| Crystal | Symmetry | System | Method | Remark | Result | lab value |
|---|---|---|---|---|---|---|
| Te | C2/m | pressurized to 2 GPa | PBEsol | - | lattice constant a 6.481 Å; lattice constant b 4.749 Å; lattice constant c 5.661 Å; density 7.409 g/cm³; mean distance to the nearest neighbour 3.106 Å; shortest distance from Te to its first shell of neighbours 3.106 Å | Te (rhombohedral, P3121) at ambient pressure: density 6.232 g/cm³ |
| cotunnite (PbCl2) | - | +3% biaxial strain parallel to (001) | r2SCAN | doubtful | mean electron mass 1.08 electron masses | - |
| aluminum nitride AlN | - | two-dimensional structure | HSE06@PBE | - | calculated smallest direct gap 4.874 eV | - |
| chromium tin oxide CrSn9O20 | C2/m | - | r2SCAN | - | net moment 0.1 μB per atom | - |
| 2H-CuInO2 | P63/mmc | - | r2SCANh | - | calculated band gap 1.4 eV | - |
| ordered Si1.5Ge0.5C | Imm2 | - | MS2 | - | density of states within about 0.2 eV of the Fermi level 0.128 states/eV per atom | - |
| tungsten tin tantalum sulfide WSn2TaS8 | P3m1 | - | LDA | - | density of states within about 0.4 eV of the Fermi level 0.253 states/eV per atom | - |
| manganese nitride Mn4N | Pm-3m | - | PBEsol | doubtful | elastic constant C44 138.8 GPa; largest spin moment on one atom 3.047 μB; Poisson's ratio (Hill average) 0.228; longitudinal speed of sound in a polycrystal 7.878 km/s; transverse speed of sound in a polycrystal 4.674 km/s; elastic Debye temperature 714.3 K | ordered moment 3.7 μB (for Mn, 300 K, corner Mn site, neutron diffraction) |
| zirconium tin selenide ZrSnSe4 | - | two-dimensional structure | PBE | - | density of states within about 0.2 eV of the Fermi level 0.194 states/eV per atom | - |
| willemite-II Si3N4 | I-43d | - | GFN1-xTB (tight binding) | - | volume 10 Å³ per atom | Si3N4 (P63/m): volume 10.42 Å³/atom (diffraction) |
| Ge1 Hf1 O3 | Pm-3m | - | PBE | - | shear modulus (Hill average) 78.70 GPa; Young's modulus (Hill average) 204.2 GPa; elastic constant C11 333.4 GPa; elastic constant C12 85.58 GPa; elastic constant C44 57.60 GPa | - |
| platinum mercury selenide Pt2HgSe3 | P-3m1 | - | PET-OMat-S (machine-learned potential) | - | volume 22 Å³ per atom | Pt2HgSe3 (C2/m): volume 23.82 Å³/atom (diffraction) |
| ruthenium lead tantalum oxide RuPb2TaO6 | Fm-3m | -1% biaxial strain parallel to (111) | PET-OMat-S (machine-learned potential) | - | volume 13 Å³ per atom | - |
| C4 Si3 Ta1 | P3m1 | -0.8% [11-20] uniaxial strain | PET-OMat-S (machine-learned potential) | - | energy relative to the unstrained cell 0.852 meV/atom; uniaxial stress, positive in tension -3.079 GPa | - |
| Ge3HfSn2O9 | P4mm | - | PBE | - | hole mass (harmonic mean over directions) 1.703 m_e | - |
| hcp Zn | P6_3/mmc | +2% [0001] uniaxial strain | r2SCAN | without LO-TO splitting | top optical phonon 135 cm⁻¹ | unstrained Zn (hcp, P63/mmc): highest zone-centre phonon 4.57 THz (80 K, Γ3+ mode) |
| Li4 O10 Pb1 Si1 Ti2 | P-4m2 | at the lattice parameters of Li4Ti2SiGeO10 | r2SCAN | - | mean electron mass 2.44 electron masses | - |
| hafnium zirconium niobium oxide HfZrNb2O8 | Amm2 | -2% biaxial strain parallel to (001) | PET-MAD-S 1.6 (machine-learned potential) | - | volume 10 Å³ per atom | - |
| erbium sulfide ErS2 | P4/nmm | - | r2SCAN | - | net moment 1.0 μB per atom | - |
| Fe5Ni3 intermetallic | Cmmm | under biaxial strain of +2.4% in the (100) plane, other dimensions fixed | optB88-vdW | - | calculated band gap 0.0 eV | - |
| indium gallium aluminum oxide InGa2AlO6 | R3 | - | PBE+D4 | - | mean electron mass 0.23 electron masses | - |
| layered hexagonal ScN | - | -3% [0001] uniaxial strain | PBEsol | - | lowest optical phonon at the zone centre (negative if imaginary) 288.7 cm⁻¹ | - |
| Al2 In3 P2 Sb3 | Imm2 | - | PET-OMat-S (machine-learned potential) | without LO-TO splitting | top optical phonon 344 cm⁻¹ | - |
| iron nickel fluoride FeNiF4 | Cmmm | - | PBE | - | volume 12 Å³ per atom | - |